Q: What does PBEsol give for Ti2RuAl (P4/mmm)?
A: The volume is 14.9 Å³/atom.

Task: estimate the r2SCAN result for HfTi4Mn2 (R-3m).
Answer: volume 15.8 Å³/atom

Task: estimate the r2SCAN result for HfCoRhSn (F-43m).
Answer: volume 16.2 Å³/atom

Q: What does r²SCAN+U give for Li2CoO2 (P-3m1)?
A: The volume is 8.6 Å³/atom.

Task: estimate the r2SCAN result for MnAlGe2 (Cmcm).
Answer: volume 15.2 Å³/atom

Task: estimate the r²SCAN+rVV10 result for NH4CrCl3 (Pnma).
Answer: volume 13.2 Å³/atom

Task: estimate the r2SCAN result for Ta2MoN (P4/nmm).
Answer: volume 13.7 Å³/atom

Q: What does r2SCAN give for CsKCoH3 (P3m1)?
A: The volume is 26.4 Å³/atom.

Task: estimate the r²SCAN+rVV10 result for Ni4Bi2S (P1).
Answer: volume 17.5 Å³/atom

Q: What does r²SCAN+rVV10 give for MgPdInSb3 (P4/nmm)?
A: The volume is 23.9 Å³/atom.

Q: What does r2SCAN give for TiCo5Bi (P3)?
A: The volume is 14.0 Å³/atom.

Q: What does r²SCAN+rVV10 give for Ga2SiTe5 (C2/m)?
A: The volume is 32.9 Å³/atom.

Q: What does HSE06 give for Zn2AsI (I-42d)?
A: The volume is 28.0 Å³/atom.

Task: estimate the r2SCAN result for CaCoCrWSe6 (P1).
Answer: volume 22.0 Å³/atom

Q: What does r2SCAN give for K2NiF4-type dicalcium germanate (I4/mmm)?
A: The volume is 11.6 Å³/atom.
Measurements on Ca2GeO4 (Pnma) find a volume of 14.46 Å³/atom (295 K, diffraction).

Q: What does r2SCAN give for BaCu3NbO5 (P-1)?
A: The volume is 14.2 Å³/atom.

Task: estimate the r2SCAN result for Sc3B (Cmcm).
Answer: volume 19.3 Å³/atom

Q: What does r2SCAN give for Zn3BN3 (P63/m)?
A: The volume is 11.9 Å³/atom.

Q: What does r²SCAN+U+rVV10 give for FeNb2O7 (P-1)?
A: The volume is 11.6 Å³/atom.

Q: What does r2SCAN give for Cu2SiO3 (C2)?
A: The volume is 12.2 Å³/atom.

Q: What does r²SCAN+rVV10 give for SbB2O3(CO3) (P63/mmc)?
A: The volume is 12.9 Å³/atom.

Task: estimate the r2SCAN result for BaHfSnTe5 (P-1).
Answer: volume 37.8 Å³/atom

Task: estimate the r²SCAN+U+rVV10 result for NiSb3O6 (P-1).
Answer: volume 14.5 Å³/atom

Task: estimate the r2SCAN result for Co2CrGe (P63/mmc).
Answer: volume 12.5 Å³/atom

Q: What does r2SCAN give for Sr5ZnP4 (Cmcm) (NM calculation)?
A: The volume is 29.5 Å³/atom.

Q: What does r2SCAN give for NiMnO2 (P3m1)?
A: The volume is 10.7 Å³/atom.

Q: What does r²SCAN+rVV10 give for Zn3O2(CO3) (P1)?
A: The volume is 10.4 Å³/atom.

Q: What does r²SCAN+rVV10 give for Zn2InCrS5 (P3m1)?
A: The volume is 19.7 Å³/atom.

Q: What does r2SCAN give for ZrTi2Nb2N5 (P-6m2)?
A: The volume is 10.5 Å³/atom.

Q: What does r2SCAN give for ZrO2 (P3)?
A: The volume is 10.5 Å³/atom.
When ZrO2 (P21/c) is measured, the volume is 11.70 Å³/atom (diffraction).

Task: estimate the r2SCAN result for MgInSiN3 (Pna21).
Answer: volume 12.1 Å³/atom

Q: What does r2SCAN give for CrGa4Ge (C2/m)?
A: The volume is 18.6 Å³/atom.